half-Heusler HfPdSn (F-43m): calculated and measured properties

### Lattice constant a
| source | value | notes |
|---|---|---|
| OFR2 | 6.286 Å | calculated |
| PBEsol | 6.277 Å | calculated |
| vdW-DF3-opt2 | 6.313 Å | calculated |
| PBE0 | 6.318 Å | calculated |
| LDA | 6.229 Å | calculated |
| optB86b-vdW | 6.312 Å | calculated |
| PBE | 6.359 Å | calculated |
| SCAN | 6.279 Å | calculated |
| HSE06 | 6.305 Å | calculated |
| RPBE | 6.413 Å | calculated |
| HSEsol | 6.266 Å | calculated |
| r2SCAN0 | 6.296 Å | calculated |
| r2SCAN | 6.318 Å | calculated |
| PBE+D3 | 6.302 Å | calculated |
| expt. | 6.299 Å | diffraction |

### Volume
| source | value | notes |
|---|---|---|
| vdW-DF2 | 23.09 Å³/atom | calculated |
| PBE | 21.43 Å³/atom | calculated |
| RPBE | 21.98 Å³/atom | calculated |
| HSE06 | 20.89 Å³/atom | calculated |
| AM05 | 20.59 Å³/atom | calculated |
| rVV10 | 21.91 Å³/atom | calculated |
| PBE0 | 21.02 Å³/atom | calculated |
| LDA | 20.09 Å³/atom | calculated |
| HSEsol | 20.5 Å³/atom | calculated |
| PBEsol | 20.63 Å³/atom | calculated |
| OFR2 | 20.7 Å³/atom | calculated |
| HSE06+D3 | 20.19 Å³/atom | calculated |
| PET-MAD-S 1.6 (machine-learned potential) | 21.01 Å³/atom | calculated |
| B3LYP | 21.8 Å³/atom | calculated |
| expt. | 20.83 Å³/atom | diffraction |